Computed values

- CsErS2 (R-3m), (0001)-plane biaxial strain: -2.4%: r2SCAN meta-GGA average volume per atom 28 Å3/atom
- ordered Cd0.6Zn0.4Te (R3m): DFT (PBEsol) average volume per atom 32 Å3/atom
- MgCdTe2 (Cm): r²SCAN0 computed band gap 3.3 eV
- In2S3 (Imm2), +2% [100] uniaxial strain: SevenNet-l3i5 (machine-learned potential) average volume per atom 28 Å3/atom [experiment: unstrained In2S3 (R-3c): volume = 21.83 Å³/atom (diffraction)]